First-principles data

HSE06 hybrid DFT gives CdCN2 (space group I-42d) (cell parameters taken from ZnCN2) (remark: doubtful: a control may not isolate what it is meant to, or may not be quite as described) a calculated E_g^dir of 3.779 eV. B1WC gives NaBaYWO6 (space group F-43m) a calculated E_g^dir of 3.812 eV. HSE06 hybrid DFT predicts that ordered Mg0.25Zn0.75S0.75Se0.25 (space group P3m1) (cell parameters taken from CdZn3S3Se) has a calculated E_g^dir of 2.681 eV. HISS predicts that ordered Cs0.5K0.25Rb0.25AuSe (space group Imm2) (under uniaxial strain of +2% in the [100] direction) has a calculated E_g^dir of 3.167 eV. Experimentally, La2O3 (C-form, Ia-3) has an optical gap of 5.6 eV (film, onset of strong absorption, UV absorption edge). HSE06 hybrid DFT predicts that La2O3 (space group R-3c) has a calculated E_g^dir of 5.501 eV. HSE06 hybrid DFT predicts that SiSn (space group P63mc) (+1% biaxial strain in the (0001) plane) has a calculated E_g^dir of 0.757 eV, an E_strain of 2.561 meV/atom and a mean in-plane stress σ_∥ (positive = tensile) of 1.490 GPa. HSE06 hybrid DFT predicts that Li2PbS3 (space group Imm2) has a calculated E_g^dir of 1.976 eV. HSE06 hybrid DFT gives In3GaAl2N6 (space group P3m1) (-1.2% isotropic strain within the (0001) plane) a calculated E_g^dir of 1.560 eV, an E_strain of 3.978 meV/atom and a mean in-plane stress σ_∥ (positive = tensile) of -4.148 GPa. DD-r²SCANH predicts that RbGaAsH (space group P3m1) has a calculated E_g^dir of 1.930 eV. r²SCANh predicts that Sr2Sn (space group Fm-3m) has a calculated E_g^dir of 1.089 eV. HSE06 hybrid DFT predicts that Rb3Ag3Sb2 (space group R-3m) has a calculated E_g^dir of 1.905 eV and a m_h* (harmonic average over directions) of 0.684 m_0. Measurements on unstrained Ba3Lu4O9 (R3) find a band gap of 5.64 eV (powder, diffuse reflectance). HSE06 hybrid DFT gives Ba3Lu4O9 (space group R32) (-2% isotropic strain within the (0001) plane) a calculated E_g^dir of 4.797 eV. Measurements on unstrained CdGeP2 (chalcopyrite, I-42d) find a band gap of 1.72 eV (298 K, direct). HSE06 hybrid DFT predicts that CdGeP2 (space group P-4m2) (cell parameters taken from ZnGeP2) has a calculated E_g^dir of 0.796 eV. r²SCAN+SOC predicts that ordered Mg0.4Zn0.6S0.8Se0.2 (space group R3m) (cell parameters taken from Mg2Cd3S4Se) has a calculated E_g^dir of 1.675 eV. WC gives ordered Ga0.5Al0.5N (space group R3m) (+2% biaxial strain in (0001), no Poisson relaxation) a calculated E_g^dir of 2.486 eV. AK13 gives Cs4AuCuAs2 (space group C2/m) (at 8 GPa) a calculated E_g^dir of 1.524 eV. DD-PBE0 predicts that Mg4ZnO5 (space group Immm) (-2% biaxial strain in the (010) plane) has a calculated E_g^dir of 6.781 eV. As measured, Cu2InGaSe2S2 (alloy, I-42d) has a band gap of 1.56 eV (nanostructure, 295 K, optical absorption). r²SCAN+rVV10 gives Cu2InGaSe2S2 (space group Fmm2) a calculated E_g^dir of 0.397 eV. r²SCAN+rVV10+SOC predicts that Cd3ZnTe4 (space group Amm2) (-3% uniaxial strain along [100]) has a calculated E_g^dir of 0.871 eV. LDA (VWN) gives Na2ThP2 (space group P-3m1) (+4.5% uniaxial strain along [0001]) a calculated E_g^dir of 1.512 eV. PBE0 gives ordered Sc0.5In0.25Ga0.25N (space group Amm2) (under uniaxial strain of -3.6% in the [100] direction) a calculated E_g^dir of 3.665 eV. r²SCAN+D3(BJ) gives AlSCl (space group R3m) a calculated E_g^dir of 4.501 eV. HSE06 hybrid DFT predicts that MgBeGe2As4 (space group I-4) (on the lattice of MgBeSn2As4) has a calculated E_g^dir of 0.928 eV. HSE06 hybrid DFT predicts that ordered In0.2Al0.8P (space group R3m) (+1% biaxial strain in (0001), no Poisson relaxation) has a calculated E_g^dir of 2.750 eV. In the lab, unstrained Ba2CaWO6 (I4/m) shows an optical gap of 3.6 eV (at room temperature, from the onset of optical absorption). DD-r²SCANH gives Ba2CaWO6 (space group C2/m) (under uniaxial strain of +2% in the [001] direction) a calculated E_g^dir of 5.285 eV. DFT-LDA predicts that In2Al4P3As3 (space group P3m1) (+1% isotropic strain within the (0001) plane) (remark: doubtful: the result may owe much to the strain of another method's geometry) has a calculated E_g^dir of 0.732 eV. N12-SX gives Ga7P4As3 (space group R3m) a calculated E_g^dir of 2.146 eV. HSE06 hybrid DFT predicts that ordered Hg0.5Zn0.5Te (space group P-4m2) has a calculated E_g^dir of 0.901 eV. SOGGA11-X gives MgV2S6 (space group C2/m) (+1.5% isotropic strain within the (001) plane) a calculated E_g^dir of 3.277 eV. HSE06 hybrid DFT predicts that BaSrMgMoO6 (space group F-43m) has a calculated E_g^dir of 3.602 eV. B3PW91 gives MgTiN2 (space group R-3m) (at 3 GPa) a calculated E_g^dir of 2.929 eV. DFT-LDA gives Na2YBiO4 (space group P2/m) (at 5 GPa) a calculated E_g^dir of 2.425 eV.